Simulation summary

formula  space group  method  remark  result  expt.
GdMnO3  Pnma  r2SCAN  -  spin moment at the Mn site 3.28 μB  -
Cu2MnAl Heusler alloy  Fm-3m  revPBE+D3  -  spin moment at the Mn site 3.26 μB  ordered moment 3.7 μB (for Mn, 77 K, neutron diffraction)
pyrite-type MnTe₂  -  OFR2  -  spin moment at the Mn site 3.56 μB  ordered moment 5 μB (pyrite, for Mn)
B20 MnSi  P213  OFR2  -  spin moment at the Mn site 1.02 μB  ordered moment 0.4 μB (cubic B20, for Mn, 0 K)
Cu1 Mn1 O2  C2/m  rVV10  -  spin moment at the Mn site 3.09 μB  ordered moment 3.03 μB (for Mn, roughly, at 4 K, by neutron diffraction, on a powder)
hausmannite (Mn₃O₄)  -  r²SCANh  -  spin moment at the Mn site 4.01 μB  ordered moment 4.65 μB (for Mn, the largest, on the Mn²⁺ site, at 4.2 K, by neutron diffraction)
cubic KMnF₃  -  HSEsol  -  spin moment at the Mn site 4.21 μB  ordered moment 5.1 μB (perovskite, for Mn, neutron diffraction)
As2 Mn2 Sr1  P-3m1  vdW-DF2  -  spin moment at the Mn site 3.70 μB  ordered moment 3.6 μB (trigonal CaAl2Si2-type, for Mn, neutron diffraction)
Heusler Ru2MnSi  Fm-3m  r2SCAN  -  spin moment at the Mn site 3.29 μB  -
hexagonal HoMnO₃  P6₃cm  revTPSS  4f moments left out  spin moment at the Mn site 3.08 μB  ordered moment 3.5 μB (hexagonal YMnO3 type, for Mn, neutron diffraction)
alpha-MnS  Fm-3m  OFR2  -  spin moment at the Mn site 4.12 μB  ordered moment 5 μB (α, for Mn, low temperature, neutron diffraction)
half-Heusler MnNiSb  F-43m  revPBE+D3  D3 may have made this false  spin moment at the Mn site 3.57 μB; spin moment at the Ni site 0.30 μB  ordered moment 3.85 μB (for Mn, XMCD sum rules), ordered moment 0.19 μB (for Ni, at 15 K, by polarised neutron scattering)
Mn1 Ni1  P4/mmm  PBEsol  -  spin moment at the Mn site 2.83 μB; spin moment at the Ni site 0.00 μB  Mn1 Ni1 (L1_0, P4/mmm): ordered moment 3.8 μB (for Mn)
Mn1 Pd1  Pm-3m  AM05  -  spin moment at the Mn site 3.60 μB  Mn1 Pd1 (CuAuI type, P4/mmm): ordered moment 4.4 μB (for Mn, 298 K, neutron diffraction)
D8₈ Mn₅Si₃  -  r²SCAN+D4  -  spin moment at the Mn site 3.23 μB  ordered moment 2.3 μB (for Mn, the largest of the sites' moments)
Mn1 O3 Tb1  Pnma  r²SCANh  4f moments left out  spin moment at the Mn site 3.27 μB  ordered moment 3.9 μB (single crystal, for Mn, 15 K, neutron diffraction)
Br2 Mn1  P-3m1  r²SCAN+D4  -  spin moment at the Mn site 4.50 μB  ordered moment 5 μB (trigonal, for Mn, 1.35 K)
thortveitite-type Mn₂P₂O₇  -  HSE06  -  spin moment at the Mn site 4.27 μB  -
Ca1 Mn2 O4  Pbcm  revPBE+D3  -  spin moment at the Mn site 3.04 μB  ordered moment 3.6 μB (orthorhombic, for Mn, 4.2 K)
pyrite-type MnSe₂  -  HSEsol  -  spin moment at the Mn site 4.43 μB  ordered moment 5 μB (cubic, for Mn, 4.2 K)
Ga4 Mn1  Im-3m  PBE0  -  spin moment at the Mn site 2.81 μB  ordered moment 0.8 μB (for Mn, at 1.5 K, by neutron powder diffraction, on a polycrystal)
Ge2 Mn1 Na2 Se6  I4/mcm  HSEsol  -  spin moment at the Mn site 4.38 μB  -
Cs2KMnF6  Fm-3m  optB86b-vdW  -  spin moment at the Mn site 3.17 μB  -
Mn3 O8 Ta2  I4₁/a  revPBE+D3  D3 may have made this false  spin moment at the Mn site 4.08 μB  -